Simulation summary

SCAN+rVV10 gives AlFeCr2 (Pmmm, orthorhombic) (ε_biax = +2.4% in the (001) plane) (remark: doubtful) a volume of 13 Å³ per atom.
MACE-MPA-0 (machine-learned potential) gives Tl2Li2STe3 (C2, monoclinic) a volume of 32 Å³ per atom.
DFT-PBEsol predicts that monoclinic Ag2CO3 (ε_biax = -1.5% in the (010) plane) has a volume of 12 Å³ per atom. As measured, unstrained Ag2CO3 (P21/m) has a volume of 12.57 Å³/atom (diffraction).
hybrid DFT (HSE06) predicts that Al2Si2O7 (C2/m) has a volume of 10 Å³ per atom.